DFT results

Q: What does vdW-DF2 give for Al20V2La (Fd-3m)?
A: The lattice constant a is 14.777 Å.
As measured, Al20V2La (Fd-3m) has a = 14.623 Å (293 K, diffraction).

Q: What does optB88-vdW give for hexagonal chromium monohydride?
A: The lattice constant a is 2.671 Å and the lattice constant c is 4.344 Å.
Measurements on it find a = 2.719, c = 4.433 Å (powder, 8 K, neutron diffraction).

Q: What does vdW-DF2 give for fcc Ca (Fm-3m)?
A: The lattice constant a is 5.484 Å.
In experiments on it, a = 5.58 Å.

Task: estimate the optB88-vdW result for AlB2-type tantalum diboride (P6/mmm).
Answer: lattice constant a 3.094 Å and lattice constant c 3.351 Å
Experimentally, it has a = 3.08, c = 3.27 Å (AlB2 type).

Q: What does BEEF-vdW give for cesium manganese tribromide (P6_3/mmc)?
A: The lattice constant a is 7.925 Å and the lattice constant c is 6.619 Å.
As measured, CsMnBr3 (P63/mmc) has a = 7.618 Å (CsNiCl3 type).

Task: estimate the DFT-r2SCAN result for 6H-perovskite MgBa3Sb2O9.
Answer: lattice constant a 5.859 Å and lattice constant c 14.459 Å
Experimentally, MgBa3Sb2O9 (P63/mmc) has a = 5.844, c = 14.409 Å (diffraction).

Q: What does B3LYP give for alpha-germanium monosulfide?
A: The lattice constant a is 12.362 Å, the lattice constant b is 3.628 Å and the lattice constant c is 4.903 Å.
In experiments on it, a = 10.44, b = 3.65, c = 4.3 Å (diffraction, on the paper's own axes).

Q: What does DFT-PBEsol give for perovskite dysprosium orthoferrite?
A: The lattice constant a is 5.605 Å, the lattice constant b is 7.500 Å and the lattice constant c is 5.201 Å.
As measured, it has a = 5.596, b = 7.629, c = 5.301 Å (293 K, diffraction, on the paper's own axes).

Q: What does DFT-PBE give for SnP2S6 (R3)?
A: The lattice constant a is 6.143 Å and the lattice constant c is 22.555 Å.
Measurements on it find a = 5.999, c = 19.424 Å (layered rhombohedral R3, hexagonal setting).

Q: What does DFT-HSE06 give for CeRu4P12 (Im-3)?
A: The lattice constant a is 8.020 Å.
As measured, it has a = 8.038 Å (X-ray diffraction).

Task: estimate the DFT-HSE06 result for niobium pentaiodide (P-1).
Answer: lattice constant a 7.571 Å, lattice constant b 8.112 Å, lattice constant c 10.771 Å, cell angle α 109.73 degrees, cell angle β 91.35 degrees and cell angle γ 115.62 degrees
When it is measured, a = 7.591, b = 10.322, c = 6.977 Å (X-ray diffraction, on the paper's own axes).

Task: estimate the MS2 result for beta-MnS (F-43m).
Answer: lattice constant a 5.524 Å
Experimentally, it has a = 5.6 Å (sphalerite, 298 K).

Task: estimate the HSEsol result for cerium sesquioxide (P-3m1).
Answer: lattice constant a 3.840 Å and lattice constant c 6.001 Å
Experimentally, it has a = 3.88, c = 6.06 Å (D5_2 type, trigonal).

Task: estimate the revTPSS result for H3PO4 (P21/c) (remark: it relaxed far from the starting structure).
Answer: lattice constant a 6.051 Å, lattice constant b 4.847 Å, lattice constant c 13.342 Å and cell angle β 97.07 degrees

Task: estimate the DFT-r2SCAN result for rhombohedral B4C (R-3m).
Answer: lattice constant a 5.632 Å and lattice constant c 12.076 Å
In the lab, it shows a = 5.599 Å (rhombohedral).

Task: estimate the DFT-r2SCAN result for monoclinic lanthanum dititanate.
Answer: lattice constant a 7.784 Å, lattice constant b 5.564 Å, lattice constant c 13.078 Å and cell angle β 98.57 degrees
When it is measured, a = 7.809, b = 5.546, c = 13.014 Å (powder diffraction, on the paper's own axes).

Task: estimate the BLYP result for lithium cesium sulfate (Pnma).
Answer: lattice constant a 9.168 Å, lattice constant b 5.570 Å and lattice constant c 9.749 Å
Measurements on it find a = 8.82, b = 5.456, c = 9.456 Å (diffraction, on the paper's own axes).

Task: estimate the DFT (LDA) result for ZrCa3Si2O9 (P2_1/c).
Answer: lattice constant a 7.273 Å, lattice constant b 10.050 Å, lattice constant c 10.254 Å and cell angle β 91.01 degrees

Q: What does vdW-DF2 give for Cr2GaC (P63/mmc)?
A: The lattice constant a is 2.968 Å and the lattice constant c is 12.711 Å.
Experimentally, it has a = 2.88, c = 12.61 Å (MAX phase).

Q: What does B3LYP give for cadmium metasilicate (P2_1/c)?
A: The lattice constant a is 7.036 Å, the lattice constant b is 7.342 Å, the lattice constant c is 15.332 Å and the cell angle β is 95.06 degrees.
Measurements on it find a = 6.946, b = 7.256, c = 15.07 Å (on the paper's own axes).

Q: What does DFT-PBE give for Tl2O (R-3m)?
A: The lattice constant a is 3.622 Å and the lattice constant c is 39.969 Å.
Measurements on it find a = 3.516, c = 37.84 Å (diffraction).

Task: estimate the BEEF-vdW result for Sn2Rh (I4/mcm).
Answer: lattice constant a 6.536 Å and lattice constant c 5.798 Å
Measurements on it find a = 6.412, c = 5.655 Å (high-temperature form, CuAl2 type (C16), X-ray diffraction).

Task: estimate the revPBE+D3 result for cubic BTO.
Answer: lattice constant a 3.994 Å
Measurements on BaTiO3 (Pm-3m) find a = 4.012 Å (cubic perovskite, phase stable above 393 K).

Q: What does r2SCANh give for Cu3Ba2NaS5 (C2/m)?
A: The lattice constant a is 16.538 Å, the lattice constant b is 5.530 Å, the lattice constant c is 10.394 Å and the cell angle β is 98.48 degrees.

Task: estimate the optB86b-vdW result for zinc-blende HgSe (F-43m).
Answer: lattice constant a 6.201 Å
Experiment gives it a = 6.085 Å.

Q: What does DFT-PBEsol give for copper zinc tin sulfide (I-4)?
A: The lattice constant a is 5.375 Å and the lattice constant c is 10.758 Å.
In the lab, it shows a = 5.427, c = 10.84 Å (kesterite).

Task: estimate the vdW-DF-cx result for defect chalcopyrite HgGa2Se4 (I-4).
Answer: lattice constant a 5.733 Å and lattice constant c 10.829 Å
In the lab, it shows a = 5.715, c = 10.78 Å (defect chalcopyrite, 298 K).

Q: What does vdW-DF-cx give for EuK2GeSe5 (P2_1/c)?
A: The lattice constant a is 11.784 Å, the lattice constant b is 9.850 Å, the lattice constant c is 8.735 Å and the cell angle β is 90.00 degrees.

Q: What does MS2 give for Sr2ZnSn2OS6 (P-421m)?
A: The lattice constant a is 9.698 Å and the lattice constant c is 6.373 Å.
Experimentally, Sr2ZnSn2OS6 (P-421m) has a = 9.664, c = 6.33 Å (tetragonal).

Task: estimate the r2SCANh result for orthorhombic lanthanum indate.
Answer: lattice constant a 5.934 Å, lattice constant b 8.228 Å and lattice constant c 5.721 Å
In experiments on it, a = 5.94, b = 8.216, c = 5.723 Å (295 K, diffraction, on the paper's own axes).

Q: What does HSE06+D3 give for In3Lu5 (P6_3/mcm)?
A: The lattice constant a is 8.739 Å and the lattice constant c is 6.292 Å.

Q: What does RPBE give for CoLuC2 (Amm2)?
A: The lattice constant a is 3.493 Å, the lattice constant b is 4.501 Å and the lattice constant c is 5.983 Å.
Experimentally, it has a = 3.423, b = 4.489, c = 5.992 Å (orthorhombic CeNiC2-type, 298 K, Amm2 setting, single crystal XRD, on the paper's own axes).